{"formula": "KLi2VSi4O12", "sg": "No. 5", "xc": "r²SCAN", "magnetic moment [μB/atom]": 0.00}
{"formula": "La4IrIn6Ga6", "sg": "No. 229", "xc": "r²SCAN", "D_calc [g/cm^3]": 7.80, "signed distance to the hull of all other phases (positive above) [meV/atom]": 83, "cohesive energy (E_coh) [eV per atom]": 3.79, "DOS at the Fermi level [per eV per atom]": 0.36}
{"formula": "Ni2Pt3Hg2", "sg": "Cmmm", "xc": "r²SCAN", "ΔE_f [eV per atom]": -0.02}
{"formula": "KBeP", "sg": "P63/mmc", "xc": "r²SCAN", "theoretical band gap [eV]": 1.40}
{"formula": "Lu2UZrO8", "sg": "No. 82", "xc": "HSE06", "atomic volume [A^3/atom]": 11.9}
{"formula": "SnSe2 (tin(IV) selenide)", "sg": "No. 62", "measured": "SnSe2 (P-3m1): volume 25.73 Å³/atom (diffraction)", "xc": "r2SCAN+rVV10", "atomic volume [A^3/atom]": 26.2}
{"formula": "SrCa2SnTe4", "sg": "No. 123", "xc": "r2SCAN+rVV10", "atomic volume [A^3/atom]": 33.4}
{"formula": "TiBe2C2", "sg": "No. 58", "xc": "r²SCAN", "ΔE_f [eV per atom]": -0.17}